PBEsol gives BaAgSn6 (P4/mmm, No. 123) a formation energy from the elements of -0.23 eV atom⁻¹.
PBEsol gives Nb5In2Sn (I4/mmm, No. 139) a formation energy from the elements of -0.06 eV atom⁻¹.
PBEsol predicts that ZrGaAl2 (I4/mmm, No. 139) has a formation energy from the elements of -0.53 eV atom⁻¹.
PBEsol predicts that Mg2AlVO6 (R3, No. 146) has a formation energy from the elements of -2.76 eV atom⁻¹.
r²SCAN+rVV10 predicts that HgSc2Zr (P4/mmm, No. 123) (remark: doubtful: it includes the strain energy of another functional's geometry) has a formation energy from the elements of -0.29 eV atom⁻¹.
HSE06 predicts that copper niobium selenide (Cu3NbSe4) (I-42m, No. 121) has a formation energy from the elements of -0.50 eV atom⁻¹.
PBEsol predicts that full-Heusler FeCo2Ge has a formation energy from the elements of -0.19 eV atom⁻¹. Experimentally, FeCo2Ge (Fm-3m) has a formation enthalpy of -46 kJ/mol (give or take 0.022, at 298 K, by direct synthesis calorimetry).
PBEsol gives Sr2TiO3F2 (P4/nmm, No. 129) a formation energy from the elements of -3.46 eV atom⁻¹.
HSE06 gives PdSnSe4 (P21/c) (remark: doubtful: it includes the strain energy of another functional's geometry) a formation energy from the elements of -0.22 eV atom⁻¹.
r2SCAN gives RuPd3 (Pm-3m) a formation energy from the elements of 0.23 eV atom⁻¹.
PBEsol+D3 gives B2Al2P3Sb (Cm, No. 8) a formation energy from the elements of -0.17 eV atom⁻¹.
r2SCAN predicts that Ti2V2C3 (R3m, No. 160) has a formation energy from the elements of -0.73 eV atom⁻¹.
r²SCAN+rVV10 gives Rh4NiCu5 (P3m1, No. 156) (remark: doubtful: it includes the strain energy of another functional's geometry) a formation energy from the elements of 0.07 eV atom⁻¹.
r2SCAN predicts that RbAg3F6 (Cmmm, No. 65) has a formation energy from the elements of -1.64 eV atom⁻¹.
PBEsol gives CrMo2SiN2 (P4mm, No. 99) a formation energy from the elements of -0.37 eV atom⁻¹.
mBEEF gives Zr2PdAu3 (P4mm) (remark: doubtful: it includes the strain energy of another functional's geometry) a formation energy from the elements of -0.83 eV atom⁻¹.
PET-OMat-S (machine-learned potential) gives Ta3Nb2CrC6 (P3m1, No. 156) a formation energy from the elements of -0.45 eV atom⁻¹.
HSE06 predicts that Pb4CdS3Se2 (R3m) has a formation energy from the elements of -0.57 eV atom⁻¹.
r2SCAN predicts that Ni2AuIn (P4/mmm, No. 123) has a formation energy from the elements of -0.11 eV atom⁻¹.
PET-OMat-S (machine-learned potential) predicts that HfMnRhNi (F-43m, No. 216) has a formation energy from the elements of -0.42 eV atom⁻¹.
r²SCAN+SOC gives WSi8 (I4/mmm) (remark: doubtful: it includes the strain energy of another functional's geometry) a formation energy from the elements of 0.53 eV atom⁻¹.
PET-OMat-S (machine-learned potential) predicts that ZrTiVN4 (Cmc21, No. 36) has a formation energy from the elements of -1.35 eV atom⁻¹.
MACE-MPA-0 (machine-learned potential) gives Sn3Se4 (C2/m) a formation energy from the elements of -0.36 eV atom⁻¹.
AM05 gives Pd4PtTe (C2/m, No. 12) (remark: doubtful: it includes the strain energy of another functional's geometry) a formation energy from the elements of -0.18 eV atom⁻¹.